formula  symmetry  system  method  remark  result  experimental value
VCoSi (vanadium cobalt silicide)  F-43m  -  r²SCAN  -  electron effective mass 0.40 electron masses  -
PbSiGe2  R3m  -  LDA  doubtful: it includes the strain energy of another functional's geometry  energy relative to the P-4m2 order 17.88 meV/atom  -
Ni6CuAl  P4/mmm  -  r²SCAN  doubtful: it includes the strain energy of another functional's geometry  formation energy -0.2 eV per atom  -
Zn3SeTe2  I-4m2  -  LDA  -  volume 25 Å³ per atom  -
ZnSnO2 (zinc tin oxide)  Imma  -  SevenNet-0+D3(BJ) (machine-learned potential)  -  lowest optical phonon at the zone centre (negative if imaginary) 42.97 cm⁻¹  -
Hf2TiS3Se3  -  nanosheet  GGA-PBEsol  -  ionization energy 5.7 eV  -
ordered CdS0.5Te0.5  P3m1  -  HSE06  -  calculated smallest direct gap 0.875 eV  -
ordered Rb0.5K0.5NbO3  P4/mmm  uniaxial [001] strain of -0.8%  r²SCAN  -  electron effective mass 0.42 electron masses  -
ordered InTe0.5S0.5  Fmmm  -  GGA-PBEsol  -  volume 28 Å³ per atom  -
PtPdSi2  Pmc21  +4.5% shear strain between [010] and [100]  GGA-PBEsol  -  density of states within about 0.2 eV of the Fermi level 0.250 states/eV per atom; energy relative to the unstrained cell 8.097 meV/atom; shear stress 3.910 GPa  -
C15 TaV2  Fd-3m  -  r²SCAN  -  formation energy -0.1 eV per atom  -
ordered Hf0.5Zr0.5N  C2/m  C2/m-type order, 50% pairs of dissimilar atoms  GGA-PBE  -  lattice constant a 10.71 Å; lattice constant b 3.228 Å; lattice constant c 11.19 Å; density 10.39 g/cm³; mean distance to the nearest neighbour 2.262 Å; β of the conventional cell 100.1 °  -
anatase TiO2  -  under +1.5% shear between [110] and [001]  GFN1-xTB (tight binding)  -  energy relative to the unstrained cell 0.260 meV/atom; shear stress 0.582 GPa  -
ordered Mg0.5Zn0.5O  R3m  -  GW (G0W0 from PBE)  -  calculated band gap 3.4 eV  Mg0.5Zn0.5O (alloy): band gap = 4.5 eV (film)
rhombohedral BaTiO3  -  uniaxial [0001] strain of -1%  GW (G0W0 from LDA)  -  calculated band gap 4.2 eV  unstrained BaTiO3 (P4mm): band gap = 3.2 eV
Bi-IV  Cmce  +0.5% biaxial strain in the (001) plane  GGA-PBE  -  longest distance from Bi to its first shell of neighbours 3.818 Å; strain normal to the (001) plane -0.350 %  -